DFT results

With DFT-PBE, we obtain for a neutral missing chlorine atom in ClFeP (space group Pmn21, no. 31) (24-site supercell) a mean outward relaxation of the nearest neighbours around the defect of 0.091 Å and a largest displacement magnitude among host-lattice atoms of 0.129 Å.
With DFT-PBE, we obtain for zincblende boron monoarsenide a volume of 14 Å3/atom. In experiments on it, the volume is 13.63 Å³/atom (diffraction).